Experimentally, unstrained B (β-rhombohedral, R-3m) has a hole mass of 1.8 m_e. Within PBEsol+D3(BJ), alpha-B (ε_biax = -2.4% in the (10-10) plane) is found to have a hole conductivity effective mass (directional harmonic mean) of 0.274 m_e.
AgCuSn3 intermetallic in P3m1, trigonal was studied in SevenNet-l3i5 (machine-learned potential), where its lowest optical phonon frequency at Γ (imaginary shown as negative) equals 44.95 cm^-1.
Within DFT-PBE, ordered Zr0.5Hf0.5O2 in I4_1/a, tetragonal is found to have a mean atomic volume of 11.4 Å^3/atom.
Within SCC-DFTB (tight binding), Ag in Fm-3m (+1.5% shear strain between [110] and [001]) is found to have a density of electronic states g(E) within roughly 0.2 eV on either side of the Fermi level of 0.337 states/eV per atom, a mean carrier speed at the Fermi energy of 11.65 10⁵ m/s, a strain energy per atom of -0.069 meV per atom and a stress in shear of 0.099 GPa.
In the lab, unstrained InP (F-43m) shows an electron mass of 0.077 m_e (conductivity). indium phosphide (InP) (under uniaxial strain of -0.75% in the [001] direction) was studied in DFT-PBE, where its electron effective mass m* equals 0.05 m_e.
LiScS2 in R-3m was studied in DFT-PBEsol, where its hole conductivity effective mass (directional harmonic mean) equals 0.488 m_e.
Within MACE-MPA-0 (machine-learned potential), niobium molybdenum nitride (NbMo3N4) in P-6m2, hexagonal (remark: without LO-TO splitting) is found to have a top zone-centre optical mode of 609 cm^-1.
As measured, ZnO (P63mc) has a Debye temperature of 416 K (wurtzite, extrapolated to 0 K). wurtzite ZnO in P63mc was studied in DFT-PBEsol, where its elastic Debye temperature θD equals 387.3 K.
ordered Mg0.5Zn0.5Se in P3m1, trigonal (ε_biax = -1% in the (0001) plane) was studied in PBEsol+D3, where its mean atomic volume equals 23.8 Å^3/atom.
Within DFT (LDA), half-Heusler FeSbV (2 GPa) is found to have a mean atomic volume of 15.2 Å^3/atom.
Within DFT-PBEsol, iridium tin sulfide (Ir3Sn2S2) in R-3m, rhombohedral (remark: without LO-TO splitting) is found to have a top zone-centre optical mode of 440 cm^-1.
ordered Ta0.5Nb0.5C in P-3m1, trigonal was studied in DFT (LDA), where its theoretical VBM–CBM gap equals 0.00 eV.
BGaP2 in P-4m2, tetragonal was studied in DFT-PBEsol, where its theoretical VBM–CBM gap equals 0.23 eV.
Within DFT-PBE, PtAgCu2 intermetallic in I-4m2, tetragonal is found to have a mean atomic volume of 14.4 Å^3/atom.
Within DFT-PBE, cadmium arsenide (CdAs2) in I4_122, tetragonal (ε_biax = -0.8% in the (001) plane) is found to have a theoretical Eg^dir of 0.853 eV.
argutite (GeO2) (ε_biax = +0.75% in the (001) plane) was studied in PET-OMat-S+D3(BJ) (machine-learned potential), where its strain energy per atom equals 1.122 meV per atom and its mean in-plane stress (negative in compression) equals 2.452 GPa.
In experiments on MgY (Pm-3m), the shear modulus is 26.8 GPa (Voigt average from measured stiffnesses), the C11 is 53.3 GPa, the C12 is 36.4 GPa and the C44 is 39 GPa. B2 MgY in Pm-3m, cubic was studied in PET-OMAD-S (machine-learned potential), where its Voigt–Reuss–Hill shear modulus equals 21.43 GPa, its VRH-averaged elastic modulus E equals 54.71 GPa, its elastic tensor component C11 equals 51.55 GPa, its elastic tensor component C12 equals 35.35 GPa, its elastic tensor component C44 equals 40.14 GPa and its ν (Hill average) equals 0.276.
Within MACE-MPA-0 (machine-learned potential), gallium germanide (Ga2Ge) in I4/mcm, tetragonal is found to have a mean atomic volume of 19.9 Å^3/atom.
In experiments on AsB (zinc blende, F-43m) at ambient pressure, the highest zone-centre phonon is 698 cm⁻¹ (single crystal, 294 K, Raman spectroscopy). cubic AsB (9 GPa) was studied in DFT-PBEsol (remark: without LO-TO splitting), where its top zone-centre optical mode equals 734 cm^-1.
Within MACE-MPA-0 (machine-learned potential), As2BGa in P-4m2, tetragonal (ε_biax = +2.4% in the (001) plane) is found to have a mean atomic volume of 19.0 Å^3/atom.
As measured, NaBr (Fm-3m) at ambient pressure has a density of 3.2 g/cm³ (single crystal, 293 K). As measured, NaBr (rock salt, Fm-3m) at ambient pressure has a = 5.973 Å. Within DFT-PBEsol, rock-salt NaBr in Fm-3m (at 2 GPa) is found to have a lattice constant a of 5.768 angstrom, a density of 3.562 g/cm3, an average nearest-neighbour interatomic distance of 2.884 angstrom, a smallest first-neighbour distance of bromine of 2.884 angstrom, a maximum first-shell bond length around bromine of 2.884 angstrom and a ΔV/V0 of -7.319 %.
antifluorite Li2Se (ε_biax = +0.5% in the (001) plane) was studied in PBE+SOC, where its theoretical Eg^dir equals 3.437 eV.
As measured, unstrained GaN (P63mc) has a highest zone-centre phonon of 692 cm⁻¹ (300 K, inelastic x-ray scattering). gallium nitride (GaN) (under uniaxial strain of -3% in the [0001] direction) was studied in DFT-PBEsol (remark: without LO-TO splitting), where its top zone-centre optical mode equals 702 cm^-1.
Within HSE03, niobium iron arsenide (NbFeAs) in F-43m, cubic is found to have a theoretical Eg^dir of 2.099 eV.
NiCuAl intermetallic in I4mm, tetragonal was studied in PET-OMat-S (machine-learned potential), where its lowest optical phonon frequency at Γ (imaginary shown as negative) equals 194.4 cm^-1.
Measurements on TaP (I41md) find a highest zone-centre phonon of 410.9 cm⁻¹ (non-centrosymmetric body-centred tetragonal (NbAs type), single crystal, 300 K, polarized micro-Raman). tantalum phosphide (TaP) in I4_1md, tetragonal was studied in DFT-PBEsol (remark: without LO-TO splitting), where its top zone-centre optical mode equals 409 cm^-1.
Within DFT-PBEsol, LiIrIn2 in Fm-3m is found to have a bulk elastic modulus of 119 GPa.
Within DFT-PBE, ordered Sc0.75Al0.25N in I4/mmm, tetragonal (ε_biax = -1% in the (001) plane) is found to have a theoretical Eg^dir of 0.318 eV.
BaSrAl8 in Cmmm was studied in PET-OMAD-S (machine-learned potential), where its bulk elastic modulus equals 51 GPa.
Experiment gives CNb (Fm-3m) a bulk modulus of 311 GPa (NaCl type). cubic CNb was studied in DFT-PBEsol, where its bulk elastic modulus equals 322 GPa.
D019 ZrNi3 in P63/mmc was studied in DFT-PBE (remark: doubtful: it includes the strain energy of another functional's geometry), where its ΔEf equals -0.47 eV per atom.
In the lab, unstrained Al (Fm-3m) shows a band gap of 0 eV (a metal, no gap). Al (under uniaxial strain of -2% in the [001] direction) was studied in DFT-PBEsol, where its theoretical VBM–CBM gap equals 0.00 eV.